Calculated properties

crystal  space group  system  theory  remark  result  observed
SrFeTaO5  C2/c  -  PBE+U  -  largest spin moment on one atom 4.220 μB  -
In3Pb2Se2  R-3m  -  MACE-MPA-0 (machine-learned potential)  doubtful: it relaxed to a cell whose proportions differ from the given one's by over 8%  lowest optical phonon at the zone centre (negative if imaginary) -57.90 cm⁻¹  -
Ta3VO10  Pm  +2% uniaxial strain along [100], other dimensions held  PET-OMat-S (machine-learned potential)  -  energy relative to the unstrained cell 3.806 meV/atom; uniaxial stress, positive in tension 4.127 GPa  -
Pb2SnSe3  P-3m1  -  PBEsol  doubtful  elastic constant C44 50.45 GPa; Poisson's ratio (Hill average) 0.262; longitudinal speed of sound in a polycrystal 3.551 km/s; transverse speed of sound in a polycrystal 2.017 km/s; elastic Debye temperature 221.0 K  -
MgHgO2  P3m1  -  PBE  without LO-TO splitting  highest zone-center phonon 548 cm⁻¹  -
MgCd2Zn3O6  C222  +0.5% biaxial strain parallel to (010)  PBE  -  electron effective mass 0.12 electron masses  -
Fe2Co3Pt3  Fmmm  on the lattice of Fe2Co3Ni3  PBE  doubtful  spin polarisation near the Fermi level -5.85 %  -
CeBC  I4mm  -  PET-OMat-S (machine-learned potential)  -  formation energy 0.05 eV per atom  -
BiRuFe2O6  R3  -  PBEsol  -  density of states within about 0.2 eV of the Fermi level 0.532 states/eV per atom; spin polarisation near the Fermi level -90.90 %; largest spin moment on one atom 3.445 μB  -
YTiO3  Pm-3m  using the YAlO3 cell parameters  PBEsol  -  calculated band gap 0.00 eV  unstrained YTiO3 (perovskite, Pnma): band gap 1.0 eV (Mott insulator)
W3MoSe4Te4  Pmm2  +3% biaxial strain in the (010) plane  PET-OMat-S+D3(BJ) (machine-learned potential)  -  energy relative to the unstrained cell 20.75 meV/atom; mean in-plane stress, positive in tension 4.811 GPa  -
rock-salt ScN  -  -  PBE  -  density of states within about 0.2 eV of the Fermi level 0.022 states/eV per atom; shear modulus (Hill average) 155.8 GPa; Young's modulus (Hill average) 370.9 GPa; elastic constant C11 389.3 GPa; elastic constant C12 104.9 GPa; elastic constant C44 165.5 GPa  -
CoCl2  -  free-standing 2D crystal, under an in-plane biaxial strain of +2.4%  MACE-MPA-0 (machine-learned potential)  without LO-TO splitting  highest zone-center phonon 218 cm⁻¹  -
Cu2AuAg  Pmm2  +1% biaxial strain parallel to (001)  rSCAN  doubtful  density of states within about 0.2 eV of the Fermi level 0.272 states/eV per atom  -
ZnSnO3  C2/m  +1.5% [001] uniaxial strain  PBE  -  longest distance from O to its first shell of neighbours 2.227 Å; mean transverse strain -0.442 %  -
WTe2  -  free-standing 2D crystal, in-plane uniaxial ε = +4%, ⊥ shortest lattice translation  PBEsol  -  work function 4.45 eV  -
TiO2(B)  C2/m  +2.4% biaxial strain parallel to (010)  PBEsol  -  volume 12.2 Å³ per atom  unstrained TiO2 (P42/mnm): volume 10.40 Å³/atom (diffraction)
YZn2  Fd-3m  -  rev-vdW-DF2  -  volume 18.8 Å³ per atom  -
GaAl5P5Sb  Cm  -  PBE  -  volume 22.2 Å³ per atom  -
CeO  Fm-3m  -1.5% biaxial strain in the (111) plane, other dimensions held  SevenNet-0 (machine-learned potential)  -  energy relative to the unstrained cell 7.824 meV/atom; mean in-plane stress, positive in tension -5.653 GPa  -
CaCdZn6S8  P-42m  -  PBE0@PBE  -  calculated smallest direct gap 3.730 eV  -
Ti3NbAl2C2  P-6m2  -  LDA  -  volume 13.5 Å³ per atom  -
TiMoCo4  Pmma  -  PET-OMat-S (machine-learned potential)  without LO-TO splitting  highest zone-center phonon 379 cm⁻¹  -
Al2NP  P3m1  -  LDA  doubtful: it includes the strain energy of another functional's geometry  formation energy -0.87 eV per atom  -
V4CN3  Pm-3m  -  PET-OMat-S (machine-learned potential)  -  volume 8.8 Å³ per atom  -
InScN2  Pna21  -2.4% [100] uniaxial strain  vdW-DF  -  calculated smallest direct gap 2.552 eV  -
TaNbCN  Pm  +3% [100] uniaxial strain  r²SCAN  -  density of states within about 0.2 eV of the Fermi level 0.497 states/eV per atom; energy relative to the unstrained cell 4.378 meV/atom; uniaxial stress, positive in tension 3.712 GPa  -
MnPt3  Pm-3m  on the lattice of MnCo3  SevenNet-0 (machine-learned potential)  -  longitudinal speed of sound in a polycrystal 4.730 km/s; transverse speed of sound in a polycrystal 2.722 km/s; elastic Debye temperature 410.8 K  -
face-centered cubic Au  -  -  r²SCAN  -  elastic constant C44 26.18 GPa; Poisson's ratio (Hill average) 0.443; longitudinal speed of sound in a polycrystal 3.104 km/s; transverse speed of sound in a polycrystal 0.996 km/s; elastic Debye temperature 129.8 K  C44 42 GPa (fcc, 298 K), Poisson's ratio 0.42 (fcc), longitudinal speed of sound 3240 m/s (293 K, hard drawn), transverse speed of sound 1.2 km/s (approximate), Debye temperature 165 K (fcc, 0 K, calorimetric)
CrSBr  -  free-standing 2D crystal  PW91  -  calculated band gap 0.51 eV  -
Co2SiO4  Fd-3m  +2% uniaxial strain along [001]  PBE  -  magnetic moment 0.86 μB per atom  -
γ-CuTi-type ZrAg  -  -  LDA  -  volume 18.7 Å³ per atom  volume 19.85 Å³/atom (diffraction)